Calculated properties

BeNaAgSiSe4 (space group I-4), I-4 order with 33% unlike pairs; DFT-r2SCAN; volume 23 Å³/atom
TaMoRh$_8$ (space group Cmmm), ε$_{biax}$ = -2% in the (001) plane; DFT-r2SCAN; volume 14 Å³/atom
MnPt$_2$ (space group Pnma); DFT-PBEsol; volume 14 Å³/atom
C$_{46}$H$_{26}$Br$_6$N$_8$O$_{12}$ (space group P$\bar{1}$), pressure: 1.5 GPa; rVV10; volume 10 Å³/atom
HfTi3Se8 (space group C2/m), at 1 GPa; GFN1-xTB (tight binding) (remark: doubtful: it relaxed to a cell whose proportions differ from the given one's by over 8%); volume 20 Å³/atom
Sn3Si2C3 (space group Fmm2); MACE-MPA-0 (machine-learned potential); volume 17 Å³/atom
Pt$_5$Al$_7$ (space group Amm2); EAM (force field); volume 15 Å³/atom
Ti5Ta (space group P-62m); DFT-HSE06; volume 17 Å³/atom
ZrIr (space group P4/mmm); DFT (LDA); volume 17 Å³/atom [experiment: ZrIr (Pm-3m): volume 18.26 Å³/atom (diffraction)]
ordered Ta$_{0.5}$Nb$_{0.5}$ (space group P4/mmm); MS1; volume 18 Å³/atom
MgZrTe2 (space group P63/mmc); DFT-r2SCAN; volume 25 Å³/atom
Fe$_4$Sb$_5$O$_{13}$ (space group P$\bar{1}$); MACE-MPA-0 (machine-learned potential) (remark: not the ground state); volume 16 Å³/atom
Cd$_2$SnSeTe$_2$ (space group Immm); PET-OMat-S (machine-learned potential); volume 28 Å³/atom
NiAgRu$_3$ (space group Cm); MACE-MPA-0 (machine-learned potential); volume 14 Å³/atom
LuPt$_2$Al$_2$ (space group P4/nmm), under uniaxial strain of +1% in the [110] direction; DFT-r2SCAN; volume 18 Å³/atom
Mo5V3 (space group Cmmm); DFT-PBEsol; volume 14 Å³/atom